formula, space group, case, theory, remark, result, experimental value
BaO, Pm-3m, at the lattice parameters of SrO, HSE, -, mean electron mass 0.40 m_e, "unstrained BaO (phase not stated): electron mass = 0.59 m_e (600 K, Hall mobility)"
AgGe2Te3, C2/m, C2/m ordering, HSE, doubtful: it includes the strain energy of another functional's geometry, energy of formation -0.04 eV/atom, -
BaPt3Cu2, P6/mmm, -2.4% axial strain in the [0001] direction, r²SCAN, -, "density of states within about 0.2 eV of the Fermi level 0.532 states/eV per atom; energy relative to the unstrained cell 6.057 meV/atom; uniaxial stress, positive in tension -4.060 GPa", -
Hf2NbSnS8, P2/m, +2% axial strain in the [001] direction, r²SCAN, -, density of states within about 0.4 eV of the Fermi level 0.262 states/eV per atom, -
B13O2, R-3m, -, LAK, -, calculated band gap 0.00 eV, -
Cs3SO4Cl, P-43m, -, r²SCAN, -, volume 28.2 Å³/atom, -
C2HBr5, Pnma, at 1.5 GPa, r²SCAN+rVV10+SOC, -, volume 22.4 Å³/atom, -
Y6Ir3CoNi2Zn3, Imm2, -0.75% axial strain in the [001] direction, GGA-PBEsol, -, "density of states within about 0.4 eV of the Fermi level 0.670 states/eV per atom; energy relative to the unstrained cell 0.413 meV/atom; uniaxial stress, positive in tension -0.856 GPa", -
Ir2Cu2Al3, I4mm, -, HSE, -, density of states within about 0.2 eV of the Fermi level 0.182 states/eV per atom, -
MgVBr6, R-3, -, GGA-PBEsol, -, net moment 0.12 μB/atom, -
Mg2Cu, P-3m1, -, PET-OMat-S (machine-learned potential), -, energy of formation 0.10 eV/atom, Mg2Cu (Fddd): formation enthalpy = -28.65 kJ/mol (calorimetry)
Ba3SrPd2O6, C2, -, MACE-MPA-0 (machine-learned potential), without LO-TO splitting, top optical phonon 453 cm-1, -
Ta2ReS2Se4, P3m1, -, r²SCAN+D3(BJ), -, energy of formation -0.72 eV/atom, -
ScPd2, Fd-3m, -, TPSS, -, volume 17.2 Å³/atom, -
MgCdZn2Se4, I-42m, -, r²SCAN, -, bulk modulus 58 GPa, -
C12H9NOS2, P2_1/c, at 2 GPa, LDA, -, hole mass (harmonic mean over directions) 1.555 m_e, -
Mg3TaAu4, P4/mmm, -, GGA-PBEsol, -, volume 17.1 Å³/atom, -
Na2ZnSnSe4, I-42m, ordered I-42m structure with 100% unlike-atom pairs, SOGGA, -, volume 22.9 Å³/atom, -
Pb3Zn3SeTe5, Cm, -, r²SCAN, -, calculated smallest direct gap 0.920 eV, -
Cu8Co, I4/mmm, -, EAM (force field), -, volume 12.3 Å³/atom, -
TiRu3, Imm2, -, GGA-PBEsol, -, density of states within about 0.2 eV of the Fermi level 0.963 states/eV per atom; mean Fermi velocity 3.680 10⁵ m/s, -
bcc La, -, -, LAK, -, density of states within about 0.2 eV of the Fermi level 2.622 states/eV per atom; mean Fermi velocity 3.007 10⁵ m/s, -
Pb2Mg2SSe3, P4mm, at 1.5 GPa, M06-HF, -, calculated smallest direct gap 6.053 eV, -
ScV2, P6/mmm, -, r²SCAN, -, elastic Debye temperature 419.1 K, -